{"compound": "B2NP", "space_group": "P3m1", "method": "PET-OMAD-S (machine-learned potential)", "bulk modulus [GPa]": 214}
{"compound": "HgI2-type zinc chloride", "system": "Ga dopant on a Zn site (Ga_{Zn}), site fraction 1/8", "method": "PBE+D3(BJ)", "remark": "doubtful: the moment doesn't fit the electron count, so bands are partly filled on this k-mesh", "calculated widest gap near the Fermi level [eV]": 2.293, "calculated gap between filled and empty levels [eV]": 0.000}
{"compound": "Al2GaInN4", "space_group": "I-4", "system": "Zn dopant on an Al site (Zn_{Al}) (site 2 of 2), site fraction 1/8", "method": "GGA-PBE", "lattice constant a [Å]": 4.611, "lattice constant c [Å]": 9.202, "mean distance from the doped site to its 4 nearest neighbours [Å]": 2.042, "change in volume per atom [%]": 1.035}
{"compound": "CdCl2", "space_group": "R-3m", "system": "neutral Cd vacancy, 48-atom cell", "method": "HSE", "calculated widest gap near the Fermi level [eV]": 4.316, "calculated gap between filled and empty levels [eV]": 0.137, "net spin moment of the cell [μB]": 2, "largest spin moment on one atom [μB]": 0.217, "experimental value": "undoped CdCl2 (R-3m): band gap 6.4 eV (single crystal, near-normal-incidence reflectance)"}
{"compound": "Cd3HfSb4SrZn", "space_group": "Pm", "method": "GGA-PBEsol", "density of states within about 0.4 eV of the Fermi level [states/eV per atom]": 0.374, "energy of mixing from SrHfZn4Sb4 and SrHfCd4Sb4 in the P2/m structure [meV/atom]": -2.678}
{"compound": "CdI2-type nickel dioxide", "system": "two-dimensional structure, 2 monolayers", "method": "PBE+D2", "electron affinity [eV]": 6.99}
{"compound": "cesium dichloroiodide (CsICl2)", "space_group": "R-3m", "system": "(10-10) face, 7.2 Å thick", "method": "HSE06@PBE", "ionization energy [eV]": 6.67}
{"compound": "Mg3O5Zn2", "space_group": "C2/m", "system": "Au dopant on a Zn site (Au_{Zn}), site fraction 1/6", "method": "HSE06@PBE", "calculated gap between filled and empty levels [eV]": 1.771, "net spin moment of the cell [μB]": 1, "largest spin moment on one atom [μB]": 0.468}
{"compound": "Co2Nb", "space_group": "Fd-3m", "system": "neutral Co vacancy (V_{Co}), 24-atom host supercell, Co-rich regime", "method": "SevenNet-0 (machine-learned potential)", "formation energy [eV]": 1.27}
{"compound": "gallium selenide (GaSe)", "space_group": "P6_3/mmc", "method": "LDA", "remark": "doubtful: it includes the strain energy of another functional's geometry", "formation energy [eV per atom]": -0.34, "experimental value": "GaSe (phase not stated): formation enthalpy -38.5 kcal/mol (298 K)"}
{"compound": "TiSi", "space_group": "Cmmm", "system": "(010) surface, 10.5 Å film", "method": "GGA-PBE", "work function [eV]": 3.65}
{"compound": "Ge3SSe3Sn", "space_group": "Pm", "system": "neutral Ge vacancy (V_{Ge}) (next to 1 S and 2 Se), pure-element reservoirs, 32-atom supercell", "method": "PET-OMat-S (machine-learned potential)", "remark": "doubtful: it includes the strain energy of another functional's geometry", "formation energy [eV]": 1.04}
{"compound": "Mg3ZnO4", "space_group": "R-3m", "system": "Al substituting for Zn, 16.7% Al", "method": "GGA-PBE", "lattice constant a [Å]": 3.024, "lattice constant c [Å]": 59.30, "mean distance from the doped site to its 6 nearest neighbours [Å]": 1.978, "change in volume per atom [%]": 0.499}
{"compound": "ε-tricopper antimonide", "system": "(100) face, 8.6 Å thick", "method": "PBE+D4", "density of states within about 0.2 eV of the Fermi level [states/eV per atom]": 0.255}
{"compound": "Al3AsP2", "space_group": "P3m1", "system": "(11-20) face, 5.9 Å thick", "method": "HSE", "ionization energy [eV]": 5.96}
{"compound": "BCo2PW2", "space_group": "Pmn2_1", "system": "(010) face, 5.8 Å thick", "method": "PW91", "density of states within about 0.2 eV of the Fermi level [states/eV per atom]": 1.041}
{"compound": "BiF4Tl", "space_group": "P-42_1m", "method": "SevenNet-0 (machine-learned potential)", "elastic constant C44 [GPa]": 4.15, "Poisson's ratio (Hill average)": 0.384, "longitudinal speed of sound in a polycrystal [km/s]": 2.671, "transverse speed of sound in a polycrystal [km/s]": 1.159, "elastic Debye temperature [K]": 137.4}
{"compound": "Ba2O6PbSn", "system": "(100)-cut slab, ~9 Å thick, outermost O replaced by S", "method": "GGA-PBEsol", "ionization energy [eV]": 6.50}
{"compound": "CoNiSi4", "space_group": "R-3m", "system": "(11-20) face, 5.7 Å thick", "method": "revPBE", "work function [eV]": 4.65}
{"compound": "rock-salt PbSe", "space_group": "Fm-3m", "method": "AM05", "volume [Å³ per atom]": 28.8, "experimental value": "volume 28.45 Å³/atom (120 K, diffraction)"}
{"compound": "orthorhombic Ag3Sn", "system": "(100) face, 7.1 Å thick", "method": "PBE+D3", "remark": "doubtful: the k-mesh, or the interpolation on it, may be too coarse", "density of states within about 0.2 eV of the Fermi level [states/eV per atom]": 0.298}
{"compound": "SnHfO3", "space_group": "R-3", "system": "sheet, 1 layer", "method": "LAK", "calculated smallest direct gap [eV]": 4.313}
{"compound": "GeN8Si5", "space_group": "Pm", "method": "HSE06@PBE", "calculated widest gap near the Fermi level [eV]": 5.764, "calculated gap between filled and empty levels [eV]": 5.764}
{"compound": "AsAuBiCl", "space_group": "R3m", "system": "two-dimensional structure, 2 monolayers", "method": "vdW-DF-C09", "remark": "doubtful", "work function [eV]": 5.12}
{"compound": "WGeSi", "space_group": "P4/nmm", "system": "Ni substituting for Si, 1 in 8", "method": "GGA-PBEsol", "lattice constant a [Å]": 3.236, "lattice constant c [Å]": 8.083, "mean distance from the doped site to its 10 nearest neighbours [Å]": 2.595, "change in volume per atom [%]": -0.109}
{"compound": "wurtzite zinc selenide", "system": "(10-10) face, 10.3 Å thick", "method": "LDA", "ionization energy [eV]": 5.65, "experimental value": "ZnSe (phase not stated): ionisation energy 6.82 eV (photothreshold)"}
{"compound": "CoCuGe2", "space_group": "Pmn21", "system": "(100) surface, 7.0 Å film", "method": "r²SCAN", "density of states within about 0.2 eV of the Fermi level [states/eV per atom]": 0.621}
{"compound": "6H-ZnS", "space_group": "P63mc", "system": "(10-10) surface, 7.5 Å film", "method": "HSE06@PBE", "calculated smallest direct gap [eV]": 2.197, "experimental value": "bulk ZnS (6H, P63mc): band gap 3.84 eV"}
{"compound": "TlGaTeSe", "space_group": "Ama2", "system": "As substituting for Se (site 2 of 2), 1 in 8", "method": "GGA-PBEsol", "substitution energy [eV]": 1.49}
{"compound": "PbF4", "space_group": "I4/mmm", "system": "sheet, 3 layers", "method": "PBE+D3(BJ)", "ionization energy [eV]": 10.57}
{"compound": "Mg4O5Zn", "space_group": "C2/m", "system": "(100) face, 17.2 Å thick", "method": "rigid-ion Morse (force field)", "surface energy [J/m²]": 2.87}
{"compound": "Hf2Ag", "space_group": "I4/mmm", "system": "Sc substituting for Hf, 10% Sc", "method": "r²SCAN", "density of states within about 0.4 eV of the Fermi level [states/eV per atom]": 0.454}